CsCdP (P63/mmc) | HSE06 | density: 4.634 g/cm³ | mean distance to the nearest neighbour: 2.999 Å | lattice constant a: 4.441 Å | lattice constant c: 11.59 Å | mean distance from the Cs site to its 12 nearest neighbours: 3.870 Å
RbBeSb (P6̄m2) | HSE06 | volume: 30 Å³ per atom
LiMn₃S₄F₂ (P3̄m1), -2% uniaxial strain along [11-20] | HSE06 | magnetic moment: 1.2 μB per atom
1T-platinum disulfide, +3% biaxial strain in the (10-10) plane, other dimensions held | optB88-vdW (remark: without LO-TO splitting) | highest zone-center phonon: 319 cm⁻¹; vs measured: PtS2 (P-3m1): highest zone-centre phonon = 343 cm⁻¹ (film, Raman)
InGaO₃ (R3c), +1.5% biaxial strain in the (0001) plane, other dimensions held | PBEsol | energy relative to the unstrained cell: 7.195 meV/atom | mean in-plane stress, positive in tension: 6.736 GPa
ScIn₂GaN₄ (C2/m), +1.5% biaxial strain in the (010) plane | r²SCAN (remark: without LO-TO splitting) | highest zone-center phonon: 602 cm⁻¹
LaLuO₃ (lanthanum lutetium oxide) (Pnma), +1% uniaxial strain along [100] | r²SCAN | static dielectric constant: 32; vs measured: unstrained LaLuO3 (perovskite, Pnma): static permittivity = 22 (single crystal)
L12 CrCo3 (Pm-3m) | r²SCAN | density: 8.776 g/cm³ | mean distance to the nearest neighbour: 2.483 Å | lattice constant a: 3.511 Å | mean distance from the Co site to its 12 nearest neighbours: 2.483 Å
RbLiMg₃O₄ (Cm) | r²SCAN | lowest optical phonon at the zone centre (negative if imaginary): 102.7 cm⁻¹
Ti₂Mo₂Ru (I4/mmm) | mBEEF | density of states within about 0.2 eV of the Fermi level: 0.462 states/eV per atom
Sc₂In₂S (R3̄m) | optPBE-vdW | volume: 23 Å³ per atom
Au₂Tl₂I₃Br₅ (P1), +1.5% biaxial strain in the (001) plane | r2SCAN+rVV10 (remark: without LO-TO splitting) | highest zone-center phonon: 238 cm⁻¹
Hf₂TiTe₆ (P3̄m1), +2% biaxial strain in the (0001) plane, other dimensions held | optB88-vdW | density of states within about 0.2 eV of the Fermi level: 0.382 states/eV per atom
BiSbSTeSe (Cm), +1% biaxial strain in the (100) plane | rVV10 (remark: without LO-TO splitting) | highest zone-center phonon: 211 cm⁻¹
Cu₂GaBS₄ (I4̄), +4.5% uniaxial strain along [100], other dimensions held | LC-ωPBE (remark: without LO-TO splitting) | highest zone-center phonon: 676 cm⁻¹
HfTiSi (P4/nmm) | N12 | density of states within about 0.2 eV of the Fermi level: 0.843 states/eV per atom
Pb₂SnSSe₂ (P3̄m1) | vdW-DF2 (remark: without LO-TO splitting) | highest zone-center phonon: 193 cm⁻¹
MgCd₄Se₅ (R3m), +2.4% biaxial strain in the (0001) plane | r2SCAN+D3(BJ)-ATM | energy relative to the unstrained cell: 8.587 meV/atom | mean in-plane stress, positive in tension: 2.020 GPa
CaCu (Cmcm) | BEEF-vdW (remark: without LO-TO splitting) | highest zone-center phonon: 182 cm⁻¹
HgGa4As4Se (R3m) | SCAN+rVV10 | hole mass (harmonic mean over directions): 0.070 m_e
RbTlS (P3m1) | HSE06 | computed smallest direct gap: 2.225 eV
HfRhPtSi (I4̄m2) | PET-OMat-S (machine-learned potential) | volume: 16 Å³ per atom
Sr2BiNbO6 (C2/m), on the lattice of Ba2BiNbO6 | HSE06 | computed band gap: 3.2 eV
TaNb2Ru3Ni3Cu3 (P-1) | r2SCAN+rVV10 | volume: 13 Å³ per atom
TiCrRu₄Ir₂ (Cmmm) | r²SCAN | volume: 14 Å³ per atom
Cr2PdNi3P3 (Amm2) | HSEsol | density of states within about 0.4 eV of the Fermi level: 0.241 states/eV per atom | spin polarisation near the Fermi level: -34.68 % | largest spin moment on one atom: 3.088 μB | energy of mixing from PdNiP and CrNiP in the P-62m structure: 15.39 meV/atom
InLaCuGa₂ (I4̄m2) | HSE06 | density of states within about 0.2 eV of the Fermi level: 0.205 states/eV per atom
CdPbGeO₄ (Pmc2₁), +1.6% biaxial strain in the (100) plane, other dimensions held | PBEsol | lowest optical phonon at the zone centre (negative if imaginary): 55.81 cm⁻¹
ZrIr₂In (Fm3̄m) | PBEsol | lowest optical phonon at the zone centre (negative if imaginary): 92.18 cm⁻¹
Ca4Ru (Pm-3m) | PET-OMat-S (machine-learned potential) | bulk modulus: 28 GPa
ZrSiC₂ (P6₃mc), -2.25% biaxial strain in the (0001) plane, other dimensions held | M11 | computed smallest direct gap: 5.851 eV
LaFeGe₃ (I4mm) | SevenNet-0 (machine-learned potential) | volume: 19 Å³ per atom; vs measured: volume = 19.01 Å³/atom (295 K, diffraction)